Computed values

According to DFT (LDA), a two-dimensional crystal of CdI2-type hafnium(IV) sulfide (1L) has a calculated band gap of 1.06 eV. When bulk HfS2 (1T octahedral layered, P-3m1) is measured, the band gap is 1.96 eV. According to r2SCAN+D3(BJ), a neutral Te-on-S antisite (site 1 of 3) in Sb2STe2 (P1) (30-atom cell, from the pure elements) (remark: doubtful: it includes the strain energy of another functional's geometry) has a formation enthalpy of 0.29 eV. At the vdW-DF-cx level, the γ''-iron mononitride(110) surface (d_slab = 10.5 Å) (remark: doubtful: it includes the strain energy of another functional's geometry) shows an E_surf of 1.91 J/m2. At the DFT (LDA) level, Na8Tl2Cl7FBr2 (Pm, no. 6) (remark: doubtful: it includes the strain energy of another functional's geometry) shows a mixing enthalpy with respect to R-3m Na4TlCl4Br and R-3m Na4TlF4Br of 8.642 meV per atom. According to DFT (r2SCAN), the (001) face of moganite (silicon(IV) oxide) (d_slab = 10.3 Å) has an electron affinity (EA) of 4.40 eV. When SiO2 (phase not stated) is measured, the electron affinity is 0.9 eV. According to DFT-PBE, the chalcopyrite CGSe(110) surface (d_slab = 3.9 Å) has a calculated minimum direct band gap of 1.927 eV. Experimentally, bulk CuGaSe2 (I-42d) has a band gap of 1.7 eV (experimental value quoted from Samanta). According to PBE+D3, a Sn dopant on an Al site (next to 2 P and 2 Sb) in In2Al2AsPSb2 (Pmm2, no. 25) (Sn doping level: 25%) (remark: doubtful) has a total magnetization of the cell of 0.468 μB and a maximum atom-resolved spin moment of 0.126 μB. According to DFT-PBE, a neutral Si-on-Ge antisite in Si4Ge3C (P-43m) (32-atom cell) has a mean outward relaxation of the nearest neighbours around the defect of -0.043 angstrom and a maximum change in position of a host atom of 0.043 angstrom. According to HSE06@PBE, a film, in (001) orientation, of KF (potassium fluoride) (thickness of about 14 Å, with substitution of the outermost K by Ag) has a calculated minimum direct band gap of 4.527 eV. According to DFT (LDA), the RuPt(11-20) surface (P-6m2, no. 187) (d_slab = 6.8 Å) (remark: doubtful: it includes the strain energy of another functional's geometry) has an E_surf of 2.87 J/m2. According to B3LYP, MgCdCr4Se8 (F-43m, no. 216) has a calculated band gap of 1.91 eV. At the DFT-PBE level, CdSnO3 (cadmium metastannate) (C2/m, no. 12) shows a B0 of 88 GPa. Measurements on CdSnO3 (phase not stated) find a bulk modulus of 185 GPa. According to optB86b-vdW, BiTiO3 (R-3c, no. 167) has a N(E) within ~0.4 eV of EF of 0.408 states/eV per atom. At the MACE-MPA-0 (machine-learned potential) level, the (110) surface of Ti2CN (P4/mmm) (8.6 Å film) shows an E_surf of 1.96 J/m2. According to DFT-PBE, TaNbN2 (Imm2) has a N(E) within ~0.4 eV of EF of 0.090 states/eV per atom, a Hill-averaged shear modulus GH of 228.2 GPa, an aggregate Young's modulus Y (VRH) of 555.1 GPa and a Poisson's ratio νH in the Hill approximation of 0.216. At the DFT-PBE level, the W2Mo(10-10) surface (P-3m1, no. 164) (d_slab = 3.9 Å) shows a vacuum work function of 3.82 eV. At the DFT-PBEsol level, Cs2AgBiI5Br (I4mm, no. 107) shows a conduction-band effective mass of 0.21 m₀. According to DFT-PBEsol, the diamond cubic elemental silicon(110) surface (Fd-3m, no. 227) (H-capped slab of thickness 11.6 Å) has an ionisation energy of 4.66 eV. According to DFT-PBE, the NiCuAl3(11-20) surface (P3m1, no. 156) (d_slab = 6.1 Å) has a vacuum work function of 4.57 eV. According to SevenNet-l3i5 (machine-learned potential), the (001) surface of KO4Br (I41/a) (13.0 Å film) has an E_surf of 0.11 J/m2. According to PET-OMat-S (machine-learned potential), InAl2As2P (P3m1) has a mean atomic volume of 24.4 Å^3/atom. According to DFT-PBE, the ordered Sn0.75Si0.25(11-20) surface (P3m1, no. 156) (H-capped slab of thickness 8.8 Å) has an ionisation energy of 4.77 eV. According to PBE+rVV10L, a neutral Hf vacancy in rock-salt HfN (Fm-3m) (32-atom cell) has a N(E) within ~0.4 eV of EF of 0.292 states/eV per atom. At the DFT (r2SCAN) level, a neutral In vacancy in spinel MgIn2O4 (Fd-3m) (28-atom cell) shows a maximum atom-resolved spin moment of 0.418 μB. At the DFT-PBEsol level, BiSeBr (bismuth selenide bromide) (Pnma, no. 62) shows a ΔEf of -0.61 eV/atom. At the DFT-PBE level, a neutral Ge-on-Zr antisite defect in Zr2GeSiO8 (P-4m2, no. 115) (24 atoms per supercell) shows a calculated widest band gap in the vicinity of the Fermi level of 3.733 eV and a calculated gap between the highest occupied and lowest unoccupied levels of 3.733 eV. At the r2SCAN+D3(BJ) level, a two-dimensional crystal of BiSb5Te9 (Cm, no. 8) (1L) shows an electron affinity (EA) of 4.19 eV. At the PET-MAD-S 1.6 (machine-learned potential) level, the WGeSi(010) surface (Cmmm, no. 65) (d_slab = 4.0 Å) shows an E_surf of 1.65 J/m2. At the DFT (LDA) level, the Ga2InP2As(010) surface (Imm2, no. 44) (d_slab = 18.0 Å) shows a calculated band gap of 0.52 eV. At the PBE+D3(BJ) level, a neutral W vacancy (site 1 of 3) in ordered W0.75Mo0.25Se2 (Pmm2, no. 25) (24 atoms per supercell) (remark: doubtful: the moment doesn't fit the electron count, so bands are partly filled on this k-mesh) shows a total magnetization of the cell of 0.750 μB and a maximum atom-resolved spin moment of 0.098 μB. According to DFT-PBEsol, Zr3WO8 (P1) has a ΔEf of -3.05 eV/atom. At the WC level, the Cu2InAlO4(010) surface (C2/m, no. 12) (d_slab = 7.7 Å) (remark: doubtful: it includes the strain energy of another functional's geometry) shows an E_surf of 1.12 J/m2.